Simulation summary

Task: estimate the PBE result for InGaSb2 (space group P3m1).
Answer: density ρ 5.343 g cm⁻³, avg. NN distance rNN 2.745 Å, length of lattice vector a 4.532 Å, lattice parameter c 7.480 Å and avg. NN distance at the Sb site (4 neighbors) 2.786 Å

Q: What does PW91 give for Zn3PBi (space group Pmm2)?
A: The electronic density of states near the Fermi level (within about 0.2 eV) is 0.237 states/eV per atom.

Task: estimate the PBE result for La6PbSn (space group P4/mmm).
Answer: electronic density of states near the Fermi level (within about 0.2 eV) 1.405 states/eV per atom

Task: estimate the SCAN result for PbZnTiO4 (space group I4mm) (remark: doubtful: it includes the strain energy of another functional's geometry).
Answer: formation energy -1.86 eV/atom

Q: What does PBE+D3(BJ) give for Sb2Sr2ZnFe2O8 (space group I4/mmm)?
A: The net magnetization is 0.38 μB per atom.

Q: What does PBEsol give for CsCl-type LaHg (space group Pm-3m) (+1.5% (001) biaxial strain)?
A: The electronic density of states near the Fermi level (within about 0.2 eV) is 1.369 states/eV per atom, the Fermi velocity averaged over the Fermi surface is 3.443 10⁵ m/s, the ΔE vs. the undeformed cell is 1.715 meV atom⁻¹ and the average in-plane stress (tensile positive) is 0.573 GPa.

Task: estimate the r²SCAN result for γ-HMnO2 (space group P21/c).
Answer: conduction-band effective mass 1.56 m_e

Task: estimate the PBEsol result for w-BN (space group P63mc) (+1% uniaxial strain along [0001]).
Answer: theoretical minimum direct energy gap 8.157 eV
When BN (hexagonal layered, P63/mmc) is measured, the smallest direct gap is 6.36 eV (film, 300 K, photocurrent excitation spectroscopy).

Task: estimate the PBEsol result for Ag3As (space group Pm-3m) (remark: doubtful).
Answer: bulk elastic modulus 114 GPa

Task: estimate the PBE+D3(BJ) result for KLiO8Br2 (space group R-3m) (at 5 GPa).
Answer: theoretical minimum direct energy gap 2.809 eV

Q: What does PBEsol give for Ag3Li3Ga2 (space group P-6m2)?
A: The formation energy is -0.19 eV/atom.

Task: estimate the PBEsol result for HfTi3Si4 (space group Pm).
Answer: length of lattice vector a 5.035 Å, unit-cell edge length b 3.653 Å, lattice parameter c 6.567 Å, density ρ 5.973 g cm⁻³, avg. NN distance rNN 2.492 Å and lattice parameter β (conventional cell) 90.54 degrees

Task: estimate the MACE-MPA-0 (machine-learned potential) result for Ba2AlNbO6 (space group P4/mmm) (remark: without LO-TO splitting).
Answer: highest optical phonon frequency at Γ 631 1/cm

Q: What does r2SCAN+D3(BJ) give for cubic LaAlO3 (+3% uniaxial deformation along [110])?
A: The directional harmonic mean hole mass ⟨1/mh*⟩⁻¹ is 0.925 m_e, the ΔE vs. the undeformed cell is 10.65 meV atom⁻¹ and the longitudinal stress in uniaxial tension (+) or compression (−) is 10.33 GPa.

Q: What does MACE-MPA-0 (machine-learned potential) give for Nb2Zr2TiN5 (space group R-3m)?
A: The VRH shear modulus G is 109.8 GPa, the Young's modulus (Voigt–Reuss–Hill average) is 291.6 GPa, the elastic constant C11 is 421.9 GPa, the elastic constant C12 is 192.7 GPa, the elastic constant C13 is 238.2 GPa and the elastic constant C33 is 371.9 GPa.

Q: What does PET-OMat-S (machine-learned potential) give for BaFe2Te3 (space group Cmcm)?
A: The formation energy is -0.50 eV/atom.